DFT results

Ti$_{4}$RuAu (P4/mmm), lattice parameters set to Zr$_{4}$RuAu values
functional: AM05
near-Fermi-level density of states (DOS, window half-width ≈ 0.2 eV): 0.847 states/eV per atom

Sn4Cd2S3Te3 (Pm)
functional: PBEsol
calculated band gap: 0.00 eV

TaWS$_{3}$Se (P3m1)
functional: LAK
remark: doubtful: it includes the strain energy of another functional's geometry
enthalpy of formation: -0.92 eV atom⁻¹

NiCu$_{6}$ (C2/m), ε_[010] = +1.5%, uniaxial
functional: r²SCAN
largest Ni–ligand distance in the first coordination shell: 2.555 Å
⟨ε$_{⊥}$⟩: -0.544 %

IrCo2RuSi4 (Pmmm), at 5 GPa
functional: PBEsol
near-Fermi-level density of states (DOS, window half-width ≈ 0.2 eV): 0.536 states/eV per atom

Al$_{3}$Cu$_{4}$ (I4/mmm), ε_[001] = +0.5%, uniaxial
functional: SevenNet-0 (machine-learned potential)
atomic volume: 13.1 Å³ per atom

Ta$_{2}$Te$_{3}$ (C2/m), ε_[010] = -1%, uniaxial
functional: r2SCAN+D3(BJ)
a-axis length: 14.65 Å
b-axis length: 3.481 Å
unit-cell edge length c: 12.25 Å
mass per unit volume: 9.455 g cm⁻³
nearest-neighbor distance averaged over all atoms: 2.800 Å
minimum first-shell distance around Te: 2.780 Å
experiment: Ta2Te3 (C2/m): b = 3.5, c = 12.237 Å (powder, Guinier X-ray diffraction, on the paper's own axes)

Ni$_{7}$Si (Fm$\bar{3}$m)
functional: LDA
remark: doubtful: it includes the strain energy of another functional's geometry
enthalpy of formation: -0.24 eV atom⁻¹